Calculated properties

formula; space group; case; theory; remark; result; lab value
ZrS; -; (100) slab, ≈9-Å-thick layer; PBEsol; -; "lattice parameter a 3.576 angstrom; lattice constant b 5.408 angstrom; average nearest-neighbor distance 2.522 angstrom; thickness t measured between outermost atomic centres 7.560 angstrom"; -
Pd₇CuAs₂; I4/mmm; germanium dopant on an arsenic site, sublattice concentration 1/6; AM05; doubtful: it includes the strain energy of another functional's geometry; substitutional energy -0.33 eV; -
YRhNiB2C; I-4m2; -; HSE06; -; DOS near EF (about ±0.4 eV) 0.158 states/eV per atom; -
CoNi₂InSb; P-6m2; neutral interstitial indium, 30 atoms/cell; r2SCAN; doubtful: a missing or small moment may come from starting with too little spin, or none; DOS near EF (about ±0.4 eV) 0.749 states/eV per atom; -
PdNb2Te6; -; Sn substituting for Nb in a sheet, 1 in 6; HSE06; doubtful; work function φ 4.95 eV; -
PbCd₂ZnSe₄; Cm; -; HSEsol; -; "calculated smallest valence-to-conduction band gap at the same k-point 1.825 eV; orientationally averaged effective hole mass (harmonic average) 0.461 m_0"; -
La₂O₃; R-3c; -; r²SCAN+D4; -; calculated band gap 4.22 eV; La2O3 (P-3m1): band gap 5.5 eV
Ga₆AlP₅As₂; Cm; neutral phosphorus vacancy (site 5 of 5), 42 atoms per supercell, pure elements as reference; PET-OMat-S (machine-learned potential); -; E_form 3.46 eV; -
In₂AsBi; I-42d; -; SevenNet-l3i5 (machine-learned potential); -; compression modulus 46 GPa; -
YHf₄Co₅(110) slab; P4/mmm; 8.9 Å slab; HSE12s; doubtful: it includes the strain energy of another functional's geometry; surface energy per unit area 2.04 J m⁻²; -
CsNa₂CuO₂; I4/mmm; neutral sodium vacancy, 30 atoms per supercell, pure elements as reference; r2SCAN; -; E_form 2.01 eV; -
PtFeO₂(11-20) slab; R-3m; 5.6 Å slab; HSE06; doubtful: it includes the strain energy of another functional's geometry; surface energy per unit area 1.18 J m⁻²; -
HfTi₃Cu₂(110) slab; P4mm; 8.4 Å slab; HISS; -; DOS near EF (about ±0.2 eV) 0.712 states/eV per atom; -
K2ZnTe2; C2/c; neutral Te-on-Zn antisite, 30-atom cell; PBEsol; -; "calculated largest eigenvalue gap in the neighborhood of the Fermi level 1.017 eV; calculated energy of the lowest unoccupied state relative to the highest occupied state 1.017 eV"; undoped K2ZnTe2 (Ibam): band gap 3.0 eV (powder, optical)
CmO₂(110) slab; Fm-3m; 9.5 Å slab; LDA+U; doubtful; "DOS near EF (about ±0.2 eV) 0.657 states/eV per atom; electron spin polarization in an energy window around EF 100 %"; -
MnFe₂Co₉; P4/mmm; -; PBEsol; -; compression modulus 231 GPa; -
Ba₂CuO₃(100) slab; Immm; 3.8 Å slab; MS-PBEl; doubtful; DOS near EF (about ±0.2 eV) 0.302 states/eV per atom; -
Rb₂MnHgCl₆(100) slab; Fm-3m; 14.4 Å slab; r2SCAN; not the ground state; largest single-site spin moment (m_max) 4.493 Bohr magnetons; -
Zr₄C₂O; C2/m; -; HISS; -; calculated band gap 0.00 eV; -
Rb₃Tl₃Cl₂Br₄; Cm; -; r2SCAN; -; average volume per atom 37.6 Å³ per atom; -
ScHf3Pt2; Pmc21; (110) surface, 7.9 Å film; r2SCAN; -; work function φ 3.32 eV; -
HPN₂(100) slab; P2₁2₁2₁; 9.3 Å slab; HSE06; -; calculated smallest valence-to-conduction band gap at the same k-point 3.458 eV; -
V₂Ru₃Ge₂(11-20) slab; R3m; 6.2 Å slab; HISS; -; IP 4.65 eV; -
HfAuIn; P-6m2; silver dopant on a gold site, sublattice concentration 1/12; r²SCAN+rVV10; -; substitutional energy 0.67 eV; -
Sn₂Te₂Se; -; phosphorus dopant on a selenium site in a sheet, sublattice concentration 1/7; PBEsol; -; work function φ 4.82 eV; -
TaNb₂Mn₃(110) slab; P4/mmm; 8.6 Å slab; r2SCAN; -; "average nearest-neighbor distance 2.634 angstrom; extent of the slab's atomic coordinates along the surface normal 6.671 angstrom; min. internuclear distance 2.621 angstrom"; -
FeIr₃Ga₂(101) slab; P4/mmm; 11.4 Å slab; r2SCAN; doubtful: it includes the strain energy of another functional's geometry; surface energy per unit area 2.29 J m⁻²; -
ZnTiO₃; Cmc2₁; -; r2SCAN; -; calculated band gap 2.79 eV; ZnTiO3 (R-3): band gap 3.1 eV
Cu₄MnTe₄(001) slab; I-42m; 11.8 Å slab; PBEsol; -; work function φ 4.56 eV; -
Nb₃ReSe₈; -; tantalum dopant on a niobium site (site 3 of 3) in a sheet, sublattice concentration 1/9; HSE06; doubtful: the cell isn't fully relaxed; "DOS near EF (about ±0.4 eV) 0.082 states/eV per atom; electron spin polarization in an energy window around EF -11.35 %; net spin magnetization integrated over the cell 6 Bohr magnetons; largest single-site spin moment (m_max) 0.685 Bohr magnetons"; -
Hf₂Si; -; (100) slab, ≈10 Å thick, Hf → Zr substitution at the outermost Hf sites; vdW-DF3-opt2; -; work function φ 3.19 eV; -
CoNi₅Cu₄; P4/mmm; -; PBEsol; -; formation enthalpy 0.03 eV/atom; -